BaSnO₂ (space group P4mm) by rVV10 (remark: doubtful) -> electron effective mass 0.71 electron masses
RuCoGeSi (space group P4mm), using the RuIrGeSi cell parameters by LDA (VWN) -> magnetic moment 0.1 μB per atom
niobium(III) nitride (space group Fm3̄m) by PBE -> volume 11 Å³ per atom; vs experiment: volume = 10.52 Å³/atom (diffraction)
AlGe₂TaO₆ (space group Fm3̄m) by PBE0@PBE -> calculated band gap 3.8 eV
CoLaScO4 (space group I4mm) by CHGNet 0.3.0 (machine-learned potential) -> volume 13 Å³ per atom
TiMoN₂ (space group P6₃/mmc), under biaxial strain of +2% in the (0001) plane by MACE-MPA-0 (machine-learned potential) -> volume 10 Å³ per atom
ordered Si₀.₆₂₅Ge₀.₃₇₅ (space group P4̄3m), under biaxial strain of +1.2% in the (111) plane by GLLB-SC -> electron effective mass 0.33 electron masses
HfMoO₅ (space group Pm), under biaxial strain of +0.75% in the (001) plane by PET-OMat-S+D3(BJ) (machine-learned potential) -> energy relative to the unstrained cell 1.220 meV/atom, mean in-plane stress, positive in tension 1.900 GPa